- Co4S3OCl4 (space group P3m1, no. 156): GW (G0W0 from r2SCAN) calculated minimum vertical band gap 1.824 eV
- Ga2AlP2Bi (space group I-4m2, no. 119), on the lattice of Ga2AlP2Sb: r2SCAN0 calculated minimum vertical band gap 1.498 eV
- HgCN2 (mercuric cyanamide) (space group P21/c, no. 14), +1.5% biaxial strain in the (010) plane: vdW-DF-cx calculated minimum vertical band gap 2.248 eV
- Mg2Cd2S3Se (space group R3m, no. 160): GW (G0W0 from PBE) calculated minimum vertical band gap 2.784 eV
- CdBeO2 (space group Pmn21, no. 31): GW (G0W0 from PBE) calculated minimum vertical band gap 2.571 eV
- SrZnO2 (space group R-3m), +2% biaxial strain in the (10-10) plane, other dimensions held: DD-RSH-CAM+SOC calculated minimum vertical band gap 6.038 eV [experiment: SrZnO2 (Pnma): band gap = 3.95 eV (nanostructure, optical absorption edge)]
- Rb3SO4F (space group P-43m, no. 215): DSH calculated minimum vertical band gap 9.518 eV
- YbCs2Cl4 (space group I4/mmm, no. 139), +1.5% biaxial strain in the (001) plane: HSE06 calculated minimum vertical band gap 2.772 eV, energy difference ΔE with respect to the unstrained lattice 2.054 meV/atom, average in-plane stress (tensile positive) 0.569 GPa
- Sc2PbSnO6 (space group R-3): evGW@r2SCAN calculated minimum vertical band gap 5.352 eV
- Ge2STeSe2 (space group Cm, no. 8), on the lattice of Si2STeSe2: HSE06+D3(BJ) calculated minimum vertical band gap 1.371 eV
- Ca3SSe2 (space group Immm, no. 71): PBEsol calculated minimum vertical band gap 2.633 eV
- Al2BaSe4 (space group Cccm, no. 66), on the lattice of BaAl2S4: r2SCAN+D4 calculated minimum vertical band gap 3.327 eV
- InScY2N4 (space group I4/mmm, no. 139): r2SCAN calculated minimum vertical band gap 1.000 eV
- B3P2Sb (space group Imm2, no. 44), +3.6% uniaxial strain along [100], other dimensions held: DD-RSH-CAM calculated minimum vertical band gap 1.424 eV
- InSc6N7 (space group Immm, no. 71): HSE06 calculated minimum vertical band gap 1.536 eV
- CsSiO6I (space group P312, no. 149): r2SCAN calculated minimum vertical band gap 3.807 eV